DFT results

Within HSE06, KTlF4 in I41/a, tetragonal is found to have a calculated band gap of 4.46 eV. Within HSE06 with spin-orbit coupling, RbCdAs in P-6m2, hexagonal is found to have a calculated band gap of 0.31 eV. NiZnAs in F-43m, cubic was studied in r2SCAN, where its calculated band gap equals 0.00 eV. KHg2AlTe4 in I-42d, tetragonal was studied in PBE, where its calculated band gap equals 1.68 eV. Within r²SCAN+rVV10, Cu2PtCl6 in Pnnm, orthorhombic is found to have a calculated band gap of 0.33 eV. Within QSGW, vacancy-ordered double perovskite cesium hexachlorostannate(IV) is found to have a calculated band gap of 6.39 eV. Measurements on Cs2SnCl6 (Fm-3m) find an optical gap of 4.89 eV (powder, diffuse reflectance). cryolite-type trisodium hexahydroaluminate was studied in HSE06, where its calculated band gap equals 4.01 eV. Within r2SCAN, Zr13Co8Au6Sn13 in R3 is found to have a calculated band gap of 0.86 eV. Ba2RhNbO6 in Fm-3m, cubic was studied in HSE06, where its calculated band gap equals 2.87 eV. Within r2SCAN, Na2NiAs2 in Cmcm, orthorhombic is found to have a calculated band gap of 0.00 eV. Within HSE06, Ba2Ga3PbH3 in P3m1, trigonal is found to have a calculated band gap of 0.00 eV. magnesium metasilicate ilmenite was studied in HSE06, where its calculated band gap equals 8.14 eV. Measurements on MgSiO3 (enstatite, Pbca) find a band gap of 8.8 eV (300 K, normal-incidence specular reflectance). Within HSE06, CsCdAlSe3 in P2221, orthorhombic is found to have a calculated band gap of 2.33 eV. In2ZrBr6 in Fm-3m was studied in HSE06, where its calculated band gap equals 3.57 eV. Sr2B6O11 in P1, triclinic was studied in PBE, where its calculated band gap equals 4.82 eV. Within DD-r²SCANH with spin-orbit coupling, bismuth orthotantalate in C2/c, monoclinic is found to have a calculated band gap of 4.12 eV. Experimentally, BiTaO4 (P-1) has a band gap of 3.06 eV (powder, UV-vis diffuse reflectance). NaCrTe2 in R-3m was studied in HSE06, where its calculated band gap equals 0.69 eV. RbSbBrF3 in P-1 was studied in HSE06, where its calculated band gap equals 4.77 eV. RbSr2Cl5 in I4/mcm, tetragonal was studied in evGW0, where its calculated band gap equals 8.81 eV. Li2PbSiS4 in I-42m, tetragonal was studied in DD-r²SCANH with spin-orbit coupling, where its calculated band gap equals 2.53 eV. As measured, it has a band gap of 2.51 eV (tetragonal). Within r2SCAN, Ba3Sb in I4/mmm, tetragonal is found to have a calculated band gap of 0.00 eV. Within HSE06, Rb2TaF7 in Pmmn is found to have a calculated band gap of 7.92 eV. Hf2SnO6 in P2/c, monoclinic was studied in r2SCAN, where its calculated band gap equals 4.22 eV. Within HSE06, SbAsO3 in P21/c, monoclinic is found to have a calculated band gap of 4.62 eV. KInSn2S6 in C2/m was studied in r²SCAN+rVV10, where its calculated band gap equals 2.01 eV. Experiment gives KInSn2S6 (layered SnS2-derived, trigonal, R-3m) a band gap of 2.17 eV (powder, 300 K, UV-Vis diffuse reflectance). Within PBE0, Li2BeOF2 in Cmc21, orthorhombic is found to have a calculated band gap of 8.53 eV. Ag(BF4)F in P4/n, tetragonal was studied in HSE06, where its calculated band gap equals 2.88 eV. Within DD-r²SCANH, lithium nitridoborate in C2/m, monoclinic is found to have a calculated band gap of 5.49 eV. Within r²SCANh, Pb2YF7 in I4, tetragonal is found to have a calculated band gap of 5.64 eV. K2LiBO3 in C2, monoclinic was studied in r2SCAN, where its calculated band gap equals 4.11 eV. VTcF6 in R-3, rhombohedral was studied in HSE06+D3, where its calculated band gap equals 1.63 eV. Within r2SCAN, CuRhF6 in P312, trigonal is found to have a calculated band gap of 0.42 eV.